{"formula": "LaLuAl2O6", "sg": "I-42m", "xc": "SevenNet-l3i5 (machine-learned potential)", "remark": "without LO-TO splitting", "highest zone-center phonon frequency [cm-1]": 726}
{"formula": "InGa2AlO6", "sg": "R3", "xc": "HSE06@PBE", "calculated smallest direct gap [eV]": 4.441}
{"formula": "Ti2CrN3", "sg": "P-3m1", "case": "ε_[0001] = +3%, uniaxial", "xc": "GGA-PBE", "density of states within about 0.2 eV of the Fermi level [states/eV per atom]": 0.478, "spin polarisation near the Fermi level [%]": 11.24, "largest spin moment on one atom [μB]": 2.389, "energy relative to the unstrained cell [meV/atom]": 8.494, "uniaxial stress, positive in tension [GPa]": 10.31}
{"formula": "spinel ZnCr2S4", "sg": "Fd-3m", "case": "ε_[001] = -1.5%, uniaxial", "measured": "unstrained ZnCr2S4 (Fd-3m): saturation moment per atom 0.8571 μB (single crystal, in a saturating field, 1.5 K, pulsed-field magnetisation)", "xc": "PBE0", "net magnetic moment [μB/atom]": 0.9}
{"formula": "Si4CGe3", "sg": "Amm2", "case": "+1.6% uniaxial strain along [010]", "xc": "PBE+D3(BJ)", "remark": "doubtful", "density of states within about 0.2 eV of the Fermi level [states/eV per atom]": 0.113}
{"formula": "AuSbO2", "sg": "R-3m", "xc": "PET-OMat-S (machine-learned potential)", "volume [Å³/atom]": 18}
{"formula": "SmTe", "sg": "Fm-3m", "xc": "DFT-LDA", "volume [Å³/atom]": 31}
{"formula": "LaBi2FeO6", "sg": "R3", "xc": "GGA-PBEsol", "remark": "doubtful", "hole mass (harmonic mean over directions) [m_e]": 2.035}
{"formula": "GeSi11", "sg": "P3m1", "xc": "SevenNet-l3i5 (machine-learned potential)", "remark": "without LO-TO splitting", "highest zone-center phonon frequency [cm-1]": 423}
{"formula": "BaAl2B2O7", "sg": "R32", "case": "biaxially strained by +3% in the (0001) plane, cell otherwise fixed", "measured": "unstrained BaAl2B2O7 (R32): optical gap 6.19 eV", "xc": "HSE06@PBE", "calculated band gap [eV]": 6.2}
{"formula": "AlTaO4", "sg": "Pbcn", "case": "+1.6% (010) biaxial strain", "measured": "AlTaO4 (Pbcn): a = 4.473, b = 11.308, c = 4.775 Å (diffraction, on the paper's own axes); unstrained AlTaO4 (alumotantite, Pbcn): density 7.47 g/cm³", "xc": "GGA-PBEsol", "lattice constant a [Å]": 4.543, "lattice constant b [Å]": 11.15, "lattice constant c [Å]": 4.840, "density [g/cm³]": 7.366, "mean distance to the nearest neighbour [Å]": 1.907, "shortest distance from Al to its first shell of neighbours [Å]": 1.904}
{"formula": "ScGaO3", "sg": "R32", "xc": "r2SCAN meta-GGA", "mean electron effective mass [m_e]": 0.50}
{"formula": "CdZnGeO4", "sg": "Imma", "xc": "MACE-MPA-0 (machine-learned potential)", "bulk modulus [GPa]": 155}
{"formula": "InGaS2", "sg": "P-6m2", "xc": "PBE+D3(BJ)", "volume [Å³/atom]": 24}
{"formula": "ThZr2O6", "sg": "C2/m", "xc": "GGA-PBEsol", "formation energy [eV/atom]": -3.6}
{"formula": "GeSnSTe", "sg": "P4/mmm", "xc": "GGA-PBEsol", "volume [Å³/atom]": 25}
{"formula": "monoclinic NaOH", "case": "-1% (001) biaxial strain", "measured": "unstrained NaOH (P21/m): volume 10.98 Å³/atom (diffraction)", "xc": "GGA-PBEsol", "volume [Å³/atom]": 10}
{"formula": "Ta2Nb2AsP3", "sg": "C2", "xc": "PET-OMAD-S (machine-learned potential)", "shear modulus (Hill average) [GPa]": 95.88, "Young's modulus (Hill average) [GPa]": 244.9}
{"formula": "BaSrHf2O6", "sg": "Cmmm", "xc": "r2SCAN meta-GGA", "formation energy [eV/atom]": -3.6}
{"formula": "Ni3Fe", "sg": "I4/mmm", "measured": "Ni3Fe (Pm-3m): volume 11.14 Å³/atom (diffraction)", "xc": "EAM (force field)", "volume [Å³/atom]": 10}
{"formula": "CdZnO2", "sg": "P4mm", "case": "keeping the CdSnO2 lattice", "xc": "DFT-LDA", "calculated band gap [eV]": 0.0}
{"formula": "Li2Pd", "sg": "P6/mmm", "xc": "GGA-PBE", "formation energy [eV/atom]": -0.4}
{"formula": "Hf3ZrC4", "sg": "R-3m", "case": "uniaxial ε_[0001] = -2.25%, ε_⊥ = 0", "xc": "GGA-PBE", "mean distance to the nearest neighbour [Å]": 2.313, "shortest distance from C to its first shell of neighbours [Å]": 2.309, "longest distance from C to its first shell of neighbours [Å]": 2.331}
{"formula": "3R-MoS2", "case": "ε_[0001] = +1%, uniaxial", "measured": "unstrained MoS2 (R3m): volume 17.61 Å³/atom (diffraction)", "xc": "DFT-LDA", "volume [Å³/atom]": 17}